{"compound": "Na6ZnSe4", "space_group": "P6_3mc, No. 186", "method": "r2SCAN+rVV10", "formation energy from the elements [eV atom⁻¹]": -1.20}
{"compound": "Pb2SeCl2", "space_group": "P-3m1", "method": "r2SCAN+rVV10", "mean atomic volume [Å³/atom]": 29.4}
{"compound": "TlCu3Se2", "space_group": "P-3m1", "method": "r2SCANh", "calculated smallest direct gap [eV]": 1.58, "mass density [g/cc]": 6.01}
{"compound": "Bi2Ge2Te5", "space_group": "P3m1", "method": "DFT (r2SCAN)", "formation energy from the elements [eV atom⁻¹]": -0.14, "measured": "Bi2Ge2Te5 (P-3m1): formation enthalpy -210 kJ/mol (powder, 298 K, EMF of concentration cells)"}
{"compound": "LuFe6Ga6", "space_group": "Immm, No. 71", "method": "DFT (r2SCAN)", "mass density [g/cc]": 8.46, "energy relative to competing phases [meV per atom]": -21, "cohesive energy [eV atom⁻¹]": 4.07, "total DOS at the Fermi energy [per eV per atom]": 0.39}
{"compound": "BiO2", "space_group": "C2/c, No. 15", "method": "DD-r2SCANH with spin-orbit coupling", "calculated band gap E_g [eV]": 2.66, "measured": "optical gap 2.0 eV (at an unstated temperature)"}
{"compound": "Tm3Lu4Ir2S2", "space_group": "Imm2, No. 44", "method": "DFT-PBE", "formation energy from the elements [eV atom⁻¹]": -1.10}
{"compound": "Lu4Os7Ge6", "space_group": "Im-3m, No. 229", "method": "DFT (r2SCAN)", "site magnetic moment (max.) [Bohr magnetons]": 0.21, "μ_0M_s [T]": 0.06, "abs(P(E_F)) [%]": 13, "energetic preference for ferromagnetism over the lowest-lying alternative ordering [meV per magnetic atom]": 1}
{"compound": "BiTaO4", "space_group": "I4_1/a, No. 88", "method": "HSE06+D3", "calculated smallest direct gap [eV]": 4.74, "mass density [g/cc]": 9.69, "energy relative to competing phases [meV per atom]": 68, "measured": "BiTaO4 (P-1): band gap 2.77 eV (powder, UV-visible diffuse reflectance); BiTaO4 (phase not stated): density 9.149 g/cm³ (from XRD lattice parameters)"}
{"compound": "Mn6P2Se3", "space_group": "R3m, No. 160", "method": "r2SCAN+rVV10", "mean atomic volume [Å³/atom]": 18.0}
{"compound": "PtV2Br6", "space_group": "P-31m", "method": "r2SCAN+U+rVV10", "site magnetic moment (max.) [Bohr magnetons]": 2.58, "μ_0M_s [T]": 0.00}
{"compound": "K2CaSnO4", "space_group": "C2/m", "method": "DFT (r2SCAN)", "magnetic moment [μB per atom]": 0.00}
{"compound": "Mg2ZnN2", "space_group": "P6_3/mmc, No. 194", "method": "hybrid DFT (HSE06)", "magnetic moment [μB per atom]": 0.00}
{"compound": "BaCaBe4P4", "space_group": "Cmmm, No. 65", "method": "DFT (r2SCAN)", "mean atomic volume [Å³/atom]": 17.0}
{"compound": "Ta2TcB2", "space_group": "P4/mbm, No. 127", "method": "DFT (r2SCAN)", "mass density [g/cc]": 13.52, "energy relative to competing phases [meV per atom]": -40, "cohesive energy [eV atom⁻¹]": 7.71, "total DOS at the Fermi energy [per eV per atom]": 0.37}
{"compound": "CsCuS", "space_group": "Cmcm", "method": "DFT-PBE", "magnetic moment [μB per atom]": 0.00}